Simulation summary

Calculations on Ga replacing In (Ga_In) (site 2 of 6) in In6AlAs7 (space group No. 1) (1 in every 12 substituted) with HSEsol yield a computed width of the largest electronic gap close to EF of 0.627 eV and a computed HOMO-LUMO gap of 0.627 eV.
Calculations on the (1 0 0) facet of Ba2Ni5Ge4 (space group No. 12) (10.8 Å slab) with r2SCAN yield an electron work function of 2.93 eV.
Calculations on the (100) surface of RuO2 (space group P42/mnm) (4.5 Å film) with PBEsol yield a mean nearest-neighbour (NN) spacing of 1.881 angstrom, a slab thickness d between the centres of the outermost atoms of 3.950 angstrom and a shortest interatomic distance of 1.878 angstrom.
With r2SCAN, we obtain for the (1 1 1) facet of GdPt3 (space group No. 221) (11.8 Å slab) an electron work function of 4.26 eV.
With SevenNet-0 (machine-learned potential), we obtain for In2GeSiO7 (space group No. 8) a modulus of rigidity (Hill average) of 48.07 GPa, a Young's modulus (Voigt–Reuss–Hill average) of 128.8 GPa and a maximum zone-centre phonon frequency ω_max of the modelled cell of 1033 cm-1.
With PBE, we obtain for the (10-10) facet of InGaS3 (space group No. 155) (7.4 Å slab) a mean nearest-neighbour (NN) spacing of 2.390 angstrom, a slab thickness d between the centres of the outermost atoms of 7.437 angstrom and a shortest interatomic distance of 2.285 angstrom.
With PBE, we obtain for MnNi2Ge2 (space group No. 63) a density of states within about 0.2 eV of the Fermi energy of 0.434 states/eV per atom, a spin polarisation near the Fermi level of 8.75 % and a highest spin magnetic moment among all atomic sites of 3.369 μ_B.
Calculations on the (010) surface of HfSiO4 (space group Cmmm) (6.5 Å film) with LDA (remark: doubtful: it includes the strain energy of another functional's geometry) yield a specific surface energy of 1.42 J/m^2.
With HSE06, we obtain for a neutral Cl-on-Br antisite in Na2ClBr (space group R-3m) (28-atom cell) a computed width of the largest electronic gap close to EF of 5.886 eV and a computed HOMO-LUMO gap of 5.886 eV.
Calculations on WTeO6 (space group No. 148) (biaxially strained by +1% in the ordered crystal's own (0001) plane) with PBE yield a lattice parameter along the a axis of 5.223 angstrom and a cell parameter along the c axis of 13.19 angstrom.
Calculations on the (1 1 0) facet of ordered Ge0.5Si0.5O2 (space group No. 109) (4.3 Å slab) with MACE-MPA-0+D3(BJ) (machine-learned potential) yield a specific surface energy of 1.26 J/m^2.
Calculations on HfMoCN (space group No. 156) with PBEsol yield an E_form of -0.70 eV per atom.
Calculations on the (1 1 1) facet of diamond (C) (hydrogen-terminated film, 16.4 Å thick) with rev-vdW-DF2 yield an ionization potential of 3.78 eV.
As measured, Ag3Sn (Pmmn) has a volume of 18.49 Å³/atom (diffraction). With PBEsol, we obtain for Ag3Sn (space group No. 59) an average volume per atom of 18.1 Å³ per atom.
With PBEsol, we obtain for the (0001) surface of α-Ga2O3 (space group R-3c) (9.0 Å film) an ionization potential of 6.97 eV.
Calculations on Pt replacing Ir (Pt_Ir) in C15 CaIr2 (space group No. 227) (1 in every 16 substituted) with PBEsol yield a density of states within about 0.4 eV of the Fermi energy of 0.836 states/eV per atom.
Calculations on the (1 1 0) facet of Pb6S3SeTe2 (space group No. 10) (11.5 Å slab) with PBE0@PBE yield an electron affinity χ of 3.72 eV.
Calculations on a sheet of NbWS4 (space group Cm) (1 layer) with rev-vdW-DF2 yield an electron work function of 6.06 eV.
With LDA, we obtain for Ge2SbGaTe5 (space group P3m1) (remark: doubtful: the average over energy may be far from the value at the Fermi level itself, and can even change the other way) a density of states within about 0.4 eV of the Fermi energy of 0.349 states/eV per atom.
Calculations on the (001) surface of bcc Fe (space group Im-3m) (8.5 Å film) with r2SCAN yield a magnetic moment per atom of 2.85 μB/atom.
With PBE+D3(BJ), we obtain for YTaSe3S3 (space group Pm) an E_form of -0.99 eV per atom.
Calculations on a sheet of tolbachite (CuCl2) (space group No. 12) (layer number N = 1) with PBE+D3(BJ) (remark: doubtful: the reference from which the result counts may be unsound) yield a cleavage energy Ecl of 0.13 J/m^2.
With PBE, we obtain for Sn substituting for Ga in monoclinic InGaO3 (space group C2/m) (1 in 6) a substitution energy E_sub of 1.83 eV.
With PBEsol, we obtain for a neutral native W interstitial (W_i) in HfWO5 (space group No. 6) (supercell of 28 atoms) a density of states within about 0.4 eV of the Fermi energy of 0.299 states/eV per atom.
With HSE06@PBE, we obtain for CaHgF4 (space group No. 65) a computed energy gap of 4.55 eV.
In the lab, bulk MgO (Fm-3m) shows a band gap of 7.8 eV (direct). With PBE0@PBE, we obtain for the (1 1 0) facet of periclase (MgO) (14.9 Å slab) a computed energy gap of 4.50 eV.
With RPBE, we obtain for a (001) film of CuAl5 (about 13 Å thick ({111} on the underlying cubic axes), with Ga for the outermost Al) an electron work function of 3.94 eV.
With PBE, we obtain for the (11-20) facet of EuGe2 (space group No. 191) (8.8 Å slab) a magnetic moment per atom of 2.31 μB/atom.
With r2SCAN, we obtain for Pt substituting for Fe (12-fold site) in Fe2As (space group P4/nmm) (1 in 16) a density of states within about 0.4 eV of the Fermi energy of 0.565 states/eV per atom, a spin polarisation near the Fermi level of -32.51 %, a net spin magnetisation per cell of 41.93 μ_B and a highest spin magnetic moment among all atomic sites of 2.999 μ_B.
Calculations on a (110) film of Na2Se (roughly 10 Å in thickness, outermost Na sites occupied by Li) with r2SCAN yield an ionization potential of 5.48 eV.
With PBEsol, we obtain for the (1 1 0) facet of Fe2PtCo (space group No. 47) (8.5 Å slab) a density of states within about 0.2 eV of the Fermi energy of 0.887 states/eV per atom, a spin polarisation near the Fermi level of -61.26 % and a highest spin magnetic moment among all atomic sites of 2.927 μ_B.
Calculations on Sn substituting for Ga (site 2 of 3) in InGa3Sb4 (space group R3m) (1 in 12) with PET-OMAD-S (machine-learned potential) yield a substitution energy E_sub of 0.36 eV.